Relaxed structures from a DFT study of Cd on Hf's site in HfO2 (P42/nmc)

They can include metastable forms and reference structures, such as a clean host or a free molecule. Learned potentials proposed many of the starting structures, and made any amorphous part.

A periodic cell (CdHf19O40, charge -2), relaxed in r2SCAN with forces of up to 0.13 eV/Å left:
60
Lattice="3.5764 7.1528 -5.2019 3.5764 7.1528 5.2019 7.1528 -3.5764 -5.2019" pbc="T T T"
O 9.815 2.521 -8.122
O 8.129 4.521 -7.51
Hf 6.327 4.469 -6.47
Hf 9.878 4.499 -6.459
O 6.388 2.66 -5.549
O 9.709 2.699 -5.549
O 6.324 6.286 -5.49
O 9.758 6.301 -5.533
O 13.462 9.753 -5.499
O 8.042 8.104 -4.962
O 8.081 0.864 -4.872
O 4.628 4.441 -4.886
O 8.015 4.498 -4.874
O 11.463 8.066 -4.885
Hf 8.059 -0.97 -3.939
Hf 4.403 2.668 -3.871
Hf 8.051 2.68 -3.902
Hf 4.458 6.234 -3.903
Hf 8.04 6.327 -3.937
Hf 11.606 6.269 -3.9
Hf 11.624 9.832 -3.904
Hf 8.063 9.853 -3.903
O 6.288 -0.731 -2.924
O 6.231 2.647 -2.934
O 9.868 2.717 -2.933
O 6.259 6.097 -2.938
O 9.81 6.101 -2.92
O 6.263 9.998 -2.939
O 9.86 9.999 -2.921
O 2.628 2.678 -2.846
O 4.346 8.035 -2.457
O 8.176 8.064 -2.458
O 4.441 0.956 -2.317
O 8.071 1.028 -2.254
O 8.028 4.341 -2.256
O 4.43 4.395 -2.274
O 11.546 7.998 -2.307
O 8.093 11.702 -2.273
Hf 2.684 0.891 -1.303
Hf 6.26 0.957 -1.34
Hf 9.839 4.402 -1.338
Hf 2.62 4.466 -1.267
Hf 6.23 4.509 -1.346
Cd 6.262 8.042 -1.305
Hf 9.797 8.011 -1.259
Hf 6.294 11.579 -1.344
O 2.621 2.649 -0.288
O 6.215 2.76 -0.297
O 9.921 6.211 -0.332
O 6.246 9.955 -0.15
O 6.275 6.131 -0.148
O 0.903 0.83 0.24
O 8.211 4.447 0.317
O 4.313 4.494 0.316
O 4.306 8.047 0.333
O 8.211 8.04 0.332
Hf 8.068 6.241 1.302
Hf 4.542 6.266 1.332
O 6.318 6.265 2.357
O 4.504 7.989 2.884

A periodic cell (CdHf19O40), relaxed in r2SCAN with forces of up to 0.28 eV/Å left:
60
Lattice="3.5764 7.1528 -5.2019 3.5764 7.1528 5.2019 7.1528 -3.5764 -5.2019" pbc="T T T"
O 10.011 2.913 -8.03
O 8.033 4.516 -7.622
Hf 6.194 4.435 -6.599
Hf 9.603 4.547 -6.405
O 6.618 2.641 -5.796
O 9.65 2.709 -5.497
O 6.219 6.185 -5.471
O 9.836 6.39 -5.43
O 13.57 9.762 -5.44
O 8.071 0.841 -5.024
O 4.703 4.256 -4.99
O 8.087 4.567 -4.951
O 7.922 8.017 -5.004
O 11.467 8.307 -5.048
O 4.727 8.006 -4.558
Hf 7.983 2.704 -4.029
Hf 4.563 6.06 -4.023
Hf 11.6 6.556 -4.006
Hf 8.05 9.826 -4.03
Hf 8.074 -0.84 -3.933
Hf 8.064 6.33 -3.879
Hf 4.301 2.6 -3.844
Hf 11.78 9.96 -3.825
O 9.855 10.182 -3.195
O 6.191 2.52 -3.104
O 9.731 2.66 -2.903
O 6.258 9.9 -2.878
O 6.342 -1.07 -2.849
O 2.53 2.533 -2.813
O 9.901 6.106 -2.844
O 6.246 6.224 -2.839
O 8.38 8.117 -2.57
O 11.665 8.136 -2.486
O 4.415 0.794 -2.392
O 7.99 0.864 -2.417
O 4.398 4.416 -2.424
O 7.939 4.401 -2.386
O 7.974 11.703 -2.354
Hf 6.211 0.981 -1.407
Hf 9.721 4.371 -1.39
Hf 6.165 11.616 -1.402
Hf 6.19 4.609 -1.302
Hf 9.927 7.909 -1.269
Cd 6.576 8.111 -1.349
Hf 2.65 0.856 -1.235
Hf 2.694 4.514 -1.244
O 4.472 8.021 -0.97
O 5.887 2.752 -0.544
O 2.691 2.703 -0.296
O 9.96 6.119 -0.278
O 6.307 6.193 -0.07
O 6.146 10.047 -0.095
O 8.104 4.412 0.157
O 4.316 4.566 0.223
O 8.299 8.045 0.249
O 4.33 8.094 0.503
Hf 8.034 6.22 1.287
Hf 4.507 6.196 1.442
O 6.292 6.193 2.387
O 4.435 7.728 3.076

A periodic cell (CdHf19O40, charge -1, atomic moments summing to 0.9 μB), relaxed in r2SCAN with forces of up to 0.30 eV/Å left:
60
Lattice="3.5764 7.1528 -5.2019 3.5764 7.1528 5.2019 7.1528 -3.5764 -5.2019" pbc="T T T"
O 9.962 2.632 -8.034
O 8.2 4.515 -7.571
Hf 6.331 4.46 -6.581
Hf 9.841 4.495 -6.356
O 6.587 2.644 -5.766
O 9.659 2.677 -5.528
O 9.831 6.357 -5.491
O 6.221 6.214 -5.432
O 13.515 9.777 -5.416
O 8.072 0.837 -4.97
O 4.645 4.268 -4.974
O 7.953 8.013 -4.98
O 11.419 8.237 -4.971
O 8.078 4.55 -4.929
O 4.616 7.978 -4.476
Hf 8.008 2.698 -4.011
Hf 11.551 6.422 -4.016
Hf 8.093 9.832 -4.012
Hf 4.547 5.995 -3.949
Hf 8.036 6.311 -3.886
Hf 8.097 -0.822 -3.801
Hf 4.297 2.583 -3.822
Hf 11.759 9.891 -3.824
O 6.214 2.463 -3.119
O 9.88 10.216 -3.138
O 6.237 -0.681 -2.926
O 9.778 2.692 -2.912
O 6.369 10.027 -2.894
O 2.498 2.587 -2.806
O 6.254 6.15 -2.838
O 9.843 6.066 -2.849
O 8.319 8.107 -2.517
O 4.382 0.947 -2.357
O 4.432 4.337 -2.372
O 11.577 8.092 -2.421
O 8.088 0.892 -2.33
O 7.917 4.324 -2.346
O 8.081 11.804 -2.288
O 4.417 8.297 -2.246
Hf 6.251 0.965 -1.434
Hf 9.701 4.355 -1.382
Hf 6.304 11.612 -1.367
Hf 2.639 4.459 -1.259
Hf 6.188 4.585 -1.251
Cd 6.403 8.104 -1.318
Hf 2.709 0.862 -1.234
Hf 9.878 7.907 -1.234
O 5.927 2.74 -0.507
O 2.655 2.656 -0.257
O 9.933 6.097 -0.271
O 6.239 6.232 -0.103
O 6.143 9.998 -0.114
O 8.056 4.419 0.199
O 4.318 4.566 0.267
O 8.244 8.045 0.253
O 4.228 8.066 0.47
Hf 8.07 6.235 1.267
Hf 4.538 6.284 1.428
O 6.365 6.233 2.385
O 4.458 7.731 3.201

A periodic cell (CdHf19O40), relaxed in r2SCAN with forces of up to 0.33 eV/Å left:
60
Lattice="3.5764 7.1528 -5.2019 3.5764 7.1528 5.2019 7.1528 -3.5764 -5.2019" pbc="T T T"
O 9.845 2.293 -8.198
O 8.204 4.461 -7.627
Hf 6.286 4.497 -6.579
Hf 9.773 4.677 -6.335
O 6.513 2.669 -5.743
O 9.562 2.774 -5.689
O 13.702 9.829 -5.528
O 5.997 6.344 -5.446
O 9.817 6.478 -5.381
O 8.061 0.945 -4.992
O 4.631 4.23 -5.016
O 7.994 4.691 -5.014
O 7.882 8.106 -4.972
O 11.62 8.183 -5.027
Hf 8.032 2.826 -4.084
Hf 11.608 6.378 -3.958
Hf 4.377 2.537 -3.86
Hf 4.526 5.903 -3.901
Hf 8.06 6.432 -3.856
Hf 8.06 9.883 -3.949
Hf 11.668 9.865 -3.872
Hf 8.122 -0.655 -3.828
O 4.342 7.988 -3.758
O 6.27 2.507 -3.082
O 9.842 10.222 -3.083
O 9.803 2.784 -3.034
O 6.298 6.127 -2.861
O 6.301 -0.802 -2.776
O 2.609 2.642 -2.81
O 9.815 6.073 -2.832
O 6.332 9.964 -2.843
O 8.311 8.117 -2.491
O 8.131 0.912 -2.363
O 4.499 4.334 -2.363
O 7.954 4.316 -2.398
O 11.491 8.009 -2.433
O 4.476 0.954 -2.345
O 4.372 7.905 -2.275
O 8.05 11.809 -2.334
Hf 9.756 4.354 -1.466
Hf 6.321 1.014 -1.425
Hf 2.752 0.893 -1.32
Hf 2.61 4.499 -1.317
Hf 6.257 4.548 -1.309
Cd 6.394 8.031 -1.294
Hf 6.319 11.567 -1.284
Hf 9.878 7.89 -1.205
O 6.079 2.741 -0.397
O 2.387 2.588 -0.25
O 10.07 6.064 -0.217
O 6.234 6.135 -0.087
O 6.196 9.901 -0.109
O 8.139 4.399 0.151
O 4.174 4.528 0.251
O 8.281 7.945 0.291
O 4.228 8.079 0.363
Hf 8.137 6.13 1.286
Hf 4.563 6.285 1.384
O 6.407 6.241 2.39
O 4.507 7.863 3.025

A periodic cell (CdHf47O96, charge -2), relaxed in r2SCAN:
144
Lattice="0 -7.1528 10.4038 7.1528 -10.7293 0 7.1528 10.7293 0" pbc="T T T"
O 0.903 0.886 0.216
O 4.463 0.899 0.218
O 8.03 -6.264 0.301
O 4.477 -6.246 0.289
O 4.492 -2.669 0.291
O 8.066 -2.684 0.312
O 11.601 -2.686 0.312
O 8.07 0.901 0.303
O 11.605 0.902 0.302
O 4.481 4.464 0.3
O 8.048 4.487 0.288
O 8.033 8.059 0.289
Hf 8.04 -8.085 1.292
Hf 4.469 -4.453 1.305
Hf 8.06 -4.483 1.326
Hf 11.614 -4.482 1.324
Hf 0.884 -0.864 1.298
Hf 4.478 -0.859 1.292
Hf 8.064 -0.891 1.315
Hf 11.607 -0.891 1.312
Hf 4.48 2.649 1.302
Hf 8.057 2.7 1.301
Hf 11.617 2.698 1.303
Hf 8.051 6.275 1.306
O 6.248 -7.932 2.286
O 9.833 -7.895 2.26
O 2.683 -4.456 2.29
O 6.259 -4.457 2.297
O 9.838 -4.467 2.33
O 2.682 -1.028 2.255
O 6.272 -0.983 2.289
O 13.396 -0.986 2.288
O 9.837 -0.86 2.329
O 9.837 2.67 2.3
O 6.274 2.79 2.285
O 6.261 6.265 2.301
O 7.919 -9.829 2.739
O 4.595 0.903 2.742
O 4.446 -6.216 2.885
O 8.041 -6.2 2.924
O 0.886 -2.712 2.917
O 4.479 -2.71 2.914
O 8.075 -2.707 2.91
O 11.599 -2.711 2.909
O 8.029 0.9 2.891
O 11.645 0.906 2.891
O 4.481 4.516 2.924
O 8.073 4.512 2.885
Hf 6.272 -9.835 3.904
Hf 6.244 -6.251 3.89
Hf 9.835 -6.323 3.891
Hf 2.683 -6.194 3.917
Hf 6.27 -2.682 3.894
Hf 9.838 -2.743 3.945
Hf 13.4 -2.68 3.899
Hf 2.685 -2.605 3.884
Cd 2.68 0.899 3.887
Hf 6.246 0.896 3.902
Hf 9.836 0.892 3.917
Hf 6.278 4.476 3.894
O 6.119 -11.622 4.879
O 6.123 -8.04 4.874
O 9.839 -4.553 4.94
O 6.256 -4.464 4.906
O 13.415 -4.466 4.906
O 2.683 -4.383 4.911
O 6.397 -0.894 4.879
O 9.841 -0.926 4.897
O 6.406 2.686 4.872
O 9.834 2.723 4.877
O 9.833 -7.956 5.081
O 2.683 -0.977 5.08
O 4.369 -9.83 5.513
O 7.848 -9.833 5.543
O 7.928 -6.287 5.516
O 11.746 -6.29 5.517
O 4.426 -6.212 5.48
O 8.099 -2.722 5.513
O 11.578 -2.723 5.514
O 0.777 -2.643 5.513
O 4.586 -2.643 5.511
O 4.671 0.9 5.543
O 8.155 0.894 5.513
O 8.094 4.52 5.481
Hf 8.08 -11.602 6.532
Hf 8.081 -8.06 6.526
Hf 11.585 -8.059 6.532
Hf 4.473 -8.023 6.465
Hf 8.049 -4.505 6.508
Hf 11.625 -4.505 6.507
Hf 0.887 -4.434 6.492
Hf 4.48 -4.433 6.489
Hf 4.441 -0.872 6.527
Hf 8.05 -0.904 6.481
Hf 11.624 -0.903 6.479
Hf 8.047 2.705 6.46
O 6.254 -11.633 7.503
O 2.683 -8.026 7.489
O 6.252 -8.031 7.498
O 2.684 -4.455 7.495
O 6.259 -4.465 7.512
O 9.837 -4.479 7.52
O 13.414 -4.471 7.513
O 6.266 -0.899 7.504
O 9.837 -0.911 7.509
O 6.266 2.698 7.496
O 9.839 -11.583 7.598
O 9.831 -8.077 7.598
O 8.059 -13.405 8.108
O 4.469 -9.834 8.093
O 8.044 -9.834 8.126
O 8.059 -6.256 8.107
O 11.611 -6.262 8.108
O 0.894 -6.248 8.054
O 4.475 -6.246 8.055
O 4.462 -2.677 8.107
O 8.046 -2.688 8.103
O 11.628 -2.69 8.103
O 4.471 0.901 8.126
O 8.051 0.899 8.093
Hf 6.259 -13.405 9.11
Hf 2.683 -9.826 9.09
Hf 6.241 -9.829 9.106
Hf 2.684 -6.264 9.06
Hf 6.247 -6.259 9.078
Hf 9.834 -6.252 9.142
Hf 13.426 -6.263 9.075
Hf 2.685 -2.688 9.135
Hf 6.262 -2.675 9.108
Hf 9.837 -2.663 9.093
Hf 6.277 0.896 9.101
Hf 9.834 -9.842 9.152
O 6.254 -15.212 10.1
O 6.262 -11.616 10.103
O 2.691 -8.04 10.081
O 6.275 -8.033 10.1
O 13.391 -8.038 10.099
O 2.674 -4.484 10.092
O 6.275 -4.478 10.1
O 9.835 -4.449 10.112
O 6.253 -0.886 10.105
O 9.842 -0.877 10.103
O 9.832 -11.641 10.161
O 9.837 -8.043 10.154

A periodic cell (CdHf47O96), relaxed in r2SCAN:
144
Lattice="0 -7.1528 10.4038 7.1528 -10.7293 0 7.1528 10.7293 0" pbc="T T T"
O 8.023 -6.088 0.242
O 4.347 0.916 0.183
O 8.048 7.82 0.245
O 4.629 -6.345 0.309
O 8.039 -2.654 0.256
O 4.348 -2.627 0.292
O 11.722 -2.637 0.305
O 8.052 0.882 0.27
O 11.72 0.862 0.273
O 4.328 4.38 0.291
O 8.057 4.42 0.278
Hf 8.04 -7.779 1.335
Hf 4.465 -4.46 1.264
Hf 11.607 -4.494 1.28
Hf 8.051 -4.361 1.344
Hf 0.894 -1.217 1.341
Hf 8.019 -0.893 1.32
Hf 4.47 -0.831 1.276
Hf 4.491 2.635 1.349
Hf 11.601 2.648 1.35
Hf 8.028 2.65 1.31
O 7.979 -9.869 1.384
Hf 11.57 -0.905 1.364
Hf 8.043 6.112 1.372
O 9.85 -7.913 2.3
O 6.261 -4.553 2.285
O 2.677 -4.542 2.305
O 9.819 -4.523 2.313
O 2.73 -1.116 2.294
O 6.233 -1.088 2.27
O 13.374 -1.056 2.307
O 9.789 -0.933 2.34
O 9.797 2.591 2.307
O 6.275 2.768 2.319
O 6.252 6.248 2.315
O 6.237 -8.057 2.358
O 4.629 0.864 2.719
O 7.965 -9.943 2.861
O 4.417 -6.315 2.889
O 8.023 -6.3 2.889
O 4.482 -2.875 2.923
O 8.048 -2.757 2.889
O 11.56 -2.753 2.899
O 0.891 -2.726 2.899
O 7.976 0.834 2.867
O 11.566 0.839 2.881
O 4.491 4.493 2.904
O 8.054 4.48 2.931
Hf 6.213 -6.26 3.891
Hf 9.857 -6.333 3.884
Hf 6.25 -2.692 3.904
Hf 13.371 -2.682 3.89
Hf 2.724 -2.628 3.896
Cd 2.764 0.871 3.916
Hf 9.757 0.907 3.933
Hf 6.25 4.485 3.942
Hf 6.119 -9.82 3.974
Hf 2.686 -6.19 3.96
Hf 9.815 -2.729 3.955
Hf 6.236 0.905 3.962
O 6.022 -11.645 4.876
O 6.058 -8.032 4.909
O 9.757 -4.561 4.923
O 6.238 -4.485 4.909
O 13.333 -4.457 4.934
O 2.611 -4.39 4.947
O 6.346 -0.906 4.883
O 9.775 -0.907 4.91
O 6.316 2.692 4.919
O 9.775 2.713 4.904
O 9.814 -7.974 5.079
O 2.657 -1.006 5.093
O 7.853 -13.376 5.511
O 7.815 -9.856 5.464
O 4.381 -9.829 5.489
O 7.89 -6.314 5.49
O 11.668 -6.28 5.484
O 4.38 -6.204 5.471
O 4.551 -2.66 5.492
O 8.053 -2.716 5.502
O 11.482 -2.721 5.509
O 4.629 0.878 5.539
O 8.076 0.91 5.505
O 8.009 4.52 5.582
Hf 8.075 -11.614 6.521
Hf 8.082 -8.093 6.487
Hf 11.572 -8.06 6.507
Hf 4.474 -8.023 6.481
Hf 8.044 -4.521 6.46
Hf 11.613 -4.497 6.496
Hf 0.87 -4.404 6.542
Hf 4.479 -4.437 6.496
Hf 4.431 -0.893 6.541
Hf 8.04 -0.909 6.488
Hf 11.61 -0.916 6.488
Hf 8.026 2.699 6.537
O 6.241 -11.57 7.491
O 6.269 -8.063 7.497
O 2.683 -7.954 7.505
O 2.688 -4.51 7.526
O 13.371 -4.513 7.545
O 6.267 -4.446 7.514
O 9.812 -4.436 7.51
O 6.252 -0.907 7.517
O 9.819 -0.887 7.525
O 6.212 2.725 7.529
O 9.821 -11.615 7.603
O 9.818 -8.095 7.591
O 4.531 -6.251 8.017
O 8.037 -13.429 8.084
O 4.429 -9.773 8.086
O 8.053 -9.841 8.076
O 8.061 -6.255 8.073
O 11.543 -6.26 8.059
O 4.432 -2.707 8.095
O 8.038 -2.651 8.104
O 11.642 -2.677 8.091
O 4.473 0.886 8.116
O 8.039 0.93 8.086
O 0.868 -6.269 8.261
Hf 6.236 -9.815 9.044
Hf 2.753 -6.269 9.008
Hf 6.247 -13.426 9.149
Hf 2.67 -9.87 9.132
Hf 9.837 -9.824 9.11
Hf 6.28 -6.257 9.064
Hf 9.805 -6.276 9.129
Hf 13.314 -6.287 9.053
Hf 6.243 -2.71 9.068
Hf 9.833 -2.72 9.055
Hf 6.265 0.87 9.128
Hf 2.659 -2.693 9.16
O 6.506 -15.275 10.128
O 6.146 -11.566 10.077
O 9.914 -11.587 10.143
O 2.43 -7.998 10.114
O 6.209 -8.015 10.101
O 2.361 -4.551 10.108
O 6.236 -4.497 10.123
O 9.895 -4.489 10.12
O 6.128 -0.97 10.108
O 9.963 -0.97 10.1
O 6.541 2.708 10.105
O 9.866 -8.041 10.165

A periodic cell (CdHf47O96, charge -1, atomic moments summing to 0.9 μB), relaxed in r2SCAN:
144
Lattice="0 -7.1528 10.4038 7.1528 -10.7293 0 7.1528 10.7293 0" pbc="T T T"
O 4.388 0.863 0.201
O 4.479 -6.244 0.29
O 8.023 -6.187 0.283
O 8.071 -2.668 0.286
O 11.596 -2.678 0.313
O 4.413 -2.644 0.274
O 8.053 0.904 0.289
O 11.645 0.907 0.296
O 4.411 4.42 0.303
O 8.005 4.457 0.294
O 7.984 7.966 0.281
O 7.917 -9.84 0.585
Hf 8.044 -7.937 1.341
Hf 11.62 -4.503 1.307
Hf 4.468 -4.447 1.299
Hf 8.065 -4.423 1.329
Hf 0.898 -1.021 1.323
Hf 4.502 -0.876 1.327
Hf 8.073 -0.888 1.309
Hf 11.616 -0.901 1.318
Hf 4.489 2.613 1.292
Hf 8.048 2.677 1.317
Hf 11.606 2.706 1.313
Hf 8.053 6.207 1.331
O 6.221 -7.914 2.303
O 9.876 -7.876 2.282
O 9.831 -4.455 2.334
O 2.676 -4.407 2.299
O 6.268 -4.449 2.299
O 2.704 -1.018 2.279
O 6.292 -0.987 2.293
O 13.391 -0.905 2.327
O 9.831 -0.83 2.325
O 9.817 2.729 2.312
O 6.265 2.832 2.291
O 6.264 6.332 2.302
O 4.632 0.9 2.728
O 7.945 -9.763 2.828
O 8.044 -6.252 2.906
O 4.433 -6.179 2.888
O 4.497 -2.693 2.908
O 8.086 -2.697 2.896
O 11.595 -2.67 2.904
O 0.886 -2.628 2.914
O 8.022 0.929 2.88
O 11.6 0.943 2.886
O 4.494 4.589 2.933
O 8.064 4.561 2.929
Hf 6.188 -9.864 3.931
Hf 6.23 -6.268 3.896
Hf 9.853 -6.33 3.885
Hf 9.845 -2.76 3.948
Hf 6.284 -2.69 3.899
Hf 13.394 -2.7 3.902
Hf 2.704 -2.613 3.887
Cd 2.733 0.89 3.897
Hf 6.259 0.882 3.929
Hf 9.815 0.878 3.928
Hf 6.263 4.465 3.927
Hf 2.689 -6.21 3.951
O 6.091 -11.647 4.898
O 6.099 -8.051 4.881
O 9.813 -4.567 4.943
O 6.264 -4.472 4.904
O 13.429 -4.472 4.922
O 2.671 -4.384 4.927
O 6.405 -0.904 4.884
O 9.837 -0.935 4.902
O 6.414 2.675 4.887
O 9.847 2.704 4.895
O 9.838 -7.962 5.079
O 2.675 -0.98 5.087
O 4.389 -9.853 5.502
O 7.846 -9.852 5.499
O 7.91 -6.31 5.508
O 11.747 -6.303 5.516
O 4.422 -6.216 5.476
O 11.562 -2.751 5.507
O 0.77 -2.654 5.513
O 4.575 -2.651 5.499
O 8.09 -2.733 5.506
O 4.667 0.883 5.534
O 8.145 0.88 5.514
O 8.1 4.495 5.583
Hf 8.077 -11.614 6.524
Hf 8.072 -8.083 6.506
Hf 11.577 -8.073 6.538
Hf 4.462 -8.033 6.457
Hf 8.038 -4.521 6.492
Hf 11.621 -4.521 6.519
Hf 0.872 -4.42 6.524
Hf 4.466 -4.433 6.489
Hf 4.426 -0.886 6.534
Hf 8.041 -0.926 6.49
Hf 11.615 -0.927 6.48
Hf 8.027 2.666 6.511
O 6.247 -11.663 7.506
O 6.252 -8.084 7.496
O 2.68 -8.037 7.509
O 2.682 -4.536 7.511
O 6.253 -4.481 7.512
O 9.824 -4.51 7.524
O 13.396 -4.528 7.529
O 6.249 -0.948 7.505
O 9.827 -0.941 7.515
O 6.245 2.673 7.512
O 9.824 -11.621 7.604
O 9.816 -8.12 7.59
O 4.5 -6.292 8.034
O 8.051 -13.458 8.101
O 4.446 -9.856 8.084
O 8.036 -9.871 8.101
O 8.05 -6.285 8.092
O 11.582 -6.299 8.102
O 4.433 -2.728 8.102
O 8.037 -2.709 8.108
O 11.623 -2.726 8.098
O 4.46 0.868 8.114
O 8.031 0.867 8.091
O 0.868 -6.29 8.273
Hf 6.248 -13.386 9.114
Hf 2.667 -9.838 9.102
Hf 6.228 -9.818 9.073
Hf 9.827 -9.838 9.144
Hf 2.737 -6.278 9.053
Hf 6.26 -6.275 9.068
Hf 13.346 -6.257 9.14
Hf 9.812 -6.246 9.137
Hf 6.242 -2.708 9.091
Hf 9.835 -2.676 9.085
Hf 6.253 0.872 9.115
Hf 2.666 -2.698 9.158
O 6.283 -15.181 10.111
O 6.21 -11.584 10.103
O 13.408 -8.073 10.118
O 2.51 -8.043 10.095
O 6.256 -8.039 10.107
O 9.837 -8.033 10.148
O 2.55 -4.516 10.114
O 6.214 -4.512 10.103
O 9.84 -4.459 10.124
O 6.157 -0.933 10.099
O 9.829 -0.907 10.111
O 9.85 -11.632 10.156

A periodic cell (CdHf19O40), relaxed in HSE06 with forces of up to 0.10 eV/Å left:
60
Lattice="3.5764 7.1528 -5.2019 3.5764 7.1528 5.2019 7.1528 -3.5764 -5.2019" pbc="T T T"
O 9.845 2.305 -8.18
O 8.205 4.456 -7.643
Hf 6.285 4.494 -6.582
Hf 9.778 4.675 -6.337
O 6.51 2.665 -5.728
O 9.577 2.774 -5.669
O 13.701 9.836 -5.513
O 6 6.345 -5.435
O 9.828 6.47 -5.367
O 8.068 0.94 -5.012
O 4.624 4.233 -5.035
O 7.991 4.687 -5.03
O 7.9 8.097 -4.988
O 11.633 8.178 -5.046
Hf 8.03 2.82 -4.08
Hf 11.608 6.375 -3.961
Hf 4.377 2.54 -3.86
Hf 4.524 5.902 -3.902
Hf 8.058 9.878 -3.949
Hf 11.67 9.86 -3.873
Hf 8.121 -0.655 -3.829
Hf 8.053 6.424 -3.85
O 4.337 7.988 -3.731
O 6.27 2.506 -3.07
O 9.842 10.209 -3.069
O 9.802 2.783 -3.015
O 6.301 -0.802 -2.763
O 2.611 2.65 -2.795
O 6.289 6.142 -2.845
O 9.813 6.081 -2.818
O 6.329 9.957 -2.83
O 11.489 8.018 -2.452
O 8.294 8.117 -2.498
O 4.476 0.943 -2.363
O 8.131 0.92 -2.379
O 4.503 4.329 -2.379
O 7.949 4.335 -2.417
O 8.047 11.801 -2.351
O 4.375 7.915 -2.297
Hf 9.746 4.356 -1.469
Hf 6.323 1.011 -1.423
Hf 2.759 0.891 -1.326
Hf 2.615 4.493 -1.318
Hf 6.253 4.552 -1.301
Cd 6.386 8.034 -1.291
Hf 6.315 11.565 -1.282
Hf 9.872 7.889 -1.214
O 6.083 2.739 -0.385
O 2.401 2.581 -0.232
O 10.063 6.067 -0.203
O 6.241 6.148 -0.077
O 6.199 9.89 -0.101
O 8.127 4.403 0.135
O 4.187 4.529 0.232
O 8.278 7.95 0.277
O 4.233 8.078 0.357
Hf 8.135 6.138 1.285
Hf 4.56 6.287 1.383
O 6.402 6.238 2.401
O 4.505 7.873 3.018

A periodic cell (CdHf19O40, charge -1, net moment 1 μB), relaxed in HSE06:
60
Lattice="3.5764 7.1528 -5.2019 3.5764 7.1528 5.2019 7.1528 -3.5764 -5.2019" pbc="T T T"
O 9.946 2.625 -8.007
O 8.199 4.517 -7.593
Hf 6.328 4.463 -6.58
Hf 9.846 4.489 -6.37
O 6.579 2.645 -5.753
O 9.665 2.682 -5.51
O 9.838 6.353 -5.481
O 6.202 6.225 -5.414
O 13.526 9.78 -5.4
O 8.071 0.842 -4.987
O 4.639 4.268 -4.996
O 8.08 4.557 -4.957
O 7.964 8.012 -4.999
O 11.439 8.23 -4.992
O 4.574 7.978 -4.392
Hf 8.011 2.705 -4.015
Hf 11.554 6.416 -4.02
Hf 8.09 9.828 -4.007
Hf 4.539 5.988 -3.93
Hf 8.031 6.315 -3.879
Hf 8.103 -0.811 -3.791
Hf 4.299 2.582 -3.831
Hf 11.76 9.884 -3.823
O 6.217 2.474 -3.107
O 9.878 10.201 -3.122
O 6.236 -0.678 -2.912
O 9.778 2.695 -2.895
O 6.376 10.036 -2.881
O 2.508 2.598 -2.796
O 9.841 6.071 -2.839
O 6.254 6.151 -2.823
O 8.299 8.102 -2.526
O 4.388 0.948 -2.376
O 4.434 4.339 -2.388
O 7.919 4.338 -2.373
O 11.573 8.092 -2.435
O 8.091 0.896 -2.346
O 4.433 8.29 -2.266
O 8.084 11.804 -2.302
Hf 6.256 0.96 -1.43
Hf 9.699 4.358 -1.387
Hf 6.309 11.605 -1.362
Hf 2.723 0.861 -1.251
Hf 2.636 4.459 -1.26
Hf 6.191 4.586 -1.251
Cd 6.396 8.092 -1.316
Hf 9.872 7.907 -1.243
O 5.938 2.738 -0.493
O 9.929 6.102 -0.261
O 2.637 2.645 -0.243
O 6.245 6.229 -0.091
O 6.146 9.98 -0.11
O 8.051 4.411 0.177
O 4.316 4.562 0.248
O 8.242 8.043 0.24
O 4.236 8.064 0.46
Hf 8.076 6.226 1.26
Hf 4.538 6.284 1.425
O 6.367 6.24 2.398
O 4.46 7.747 3.19

A periodic cell (CdHf19O40, charge -2), relaxed in HSE06 with forces of up to 0.24 eV/Å left:
60
Lattice="3.5764 7.1528 -5.2019 3.5764 7.1528 5.2019 7.1528 -3.5764 -5.2019" pbc="T T T"
O 9.814 2.525 -8.104
O 8.131 4.52 -7.528
Hf 6.33 4.47 -6.467
Hf 9.881 4.495 -6.457
O 6.384 2.661 -5.533
O 9.711 2.698 -5.531
O 6.321 6.288 -5.469
O 9.764 6.299 -5.514
O 13.46 9.752 -5.482
O 8.042 8.101 -4.978
O 8.078 0.861 -4.89
O 4.625 4.442 -4.907
O 8.02 4.499 -4.89
O 11.466 8.065 -4.902
Hf 8.059 -0.968 -3.938
Hf 4.404 2.668 -3.876
Hf 8.049 2.679 -3.905
Hf 4.458 6.236 -3.902
Hf 8.039 6.327 -3.939
Hf 11.608 6.269 -3.906
Hf 8.062 9.849 -3.905
Hf 11.625 9.832 -3.907
O 6.287 -0.735 -2.901
O 6.229 2.651 -2.915
O 9.869 2.714 -2.915
O 6.26 6.109 -2.909
O 9.81 6.105 -2.899
O 6.263 9.987 -2.91
O 9.859 9.997 -2.903
O 2.629 2.679 -2.829
O 4.356 8.034 -2.466
O 8.167 8.062 -2.466
O 4.44 0.953 -2.339
O 8.07 1.024 -2.272
O 8.03 4.344 -2.275
O 4.431 4.401 -2.296
O 11.544 7.999 -2.325
O 8.092 11.695 -2.294
Hf 2.686 0.891 -1.3
Hf 6.259 0.959 -1.337
Hf 9.841 4.4 -1.337
Hf 2.619 4.466 -1.265
Hf 6.232 4.511 -1.343
Cd 6.261 8.043 -1.302
Hf 9.795 8.015 -1.256
Hf 6.289 11.577 -1.341
O 2.623 2.647 -0.268
O 6.216 2.762 -0.279
O 9.913 6.213 -0.311
O 6.275 6.14 -0.139
O 6.246 9.946 -0.14
O 0.903 0.833 0.224
O 8.209 4.448 0.298
O 4.316 4.493 0.296
O 4.32 8.047 0.305
O 8.2 8.041 0.304
Hf 8.065 6.243 1.297
Hf 4.542 6.267 1.325
O 6.314 6.264 2.374
O 4.507 7.99 2.862
